Calculated properties

When Ga5Dy3O12 (No. 230) is calculated with revPBE+D3 (remark: of the electrons alone, at long wavelengths), the refractive index is 2.04 and the birefringence is 0.000.
When LiYF4 (I41/a) is calculated with r²SCANh, the isotropic shear modulus is 34.4 GPa, the isotropic Young's modulus is 91.4 GPa, the isotropic Poisson's ratio is 0.328, the elastic constant C11 is 127 GPa, the elastic constant C12 is 57.5 GPa and the elastic constant C13 is 65.6 GPa. Experiment gives LiYF4 (I41/a) a shear modulus of 32 GPa, a Young's modulus of 75 GPa, a Poisson's ratio of 0.33 (laser rod material), a C11 of 121 GPa (single crystal), a C12 of 60.9 GPa (ultrasonic) and a C13 of 52.6 GPa (ultrasonic).
When akimotoite (MgSiO3) (R-3) is calculated with HSE06+D3, the calculated band gap is 8.51 eV. In experiments on MgSiO3 (enstatite, Pbca), the band gap is 8.8 eV (300 K, normal-incidence specular reflectance).
We ran optB86b-vdW on NaCl-type SrSe (remark: without LO-TO splitting) and found that its highest zone-center phonon is 138 cm⁻¹. Experimentally, it has a zone-centre TO phonon of 141 cm⁻¹.
When skutterudite IrAs3 is calculated with r²SCAN+D3, the lattice constant a is 8.477 Å. In experiments on it, a = 8.47 Å (unfilled skutterudite, powder XRD).
When 1T-VSe2 (P-3m1) is calculated with SCAN, the formation energy is -0.79 eV per atom.
We ran HSEsol on spinel Cr2ZnSe4 and found that its calculated least direct gap is 1.16 eV. Measurements on it find an optical gap of 1.28 eV (spinel, optical measurement).
We ran vdW-DF-cx on A15 GaV3 (No. 223) and found that its lattice constant a is 4.729 Å. When it is measured, a = 4.821 Å (SiCr3 type).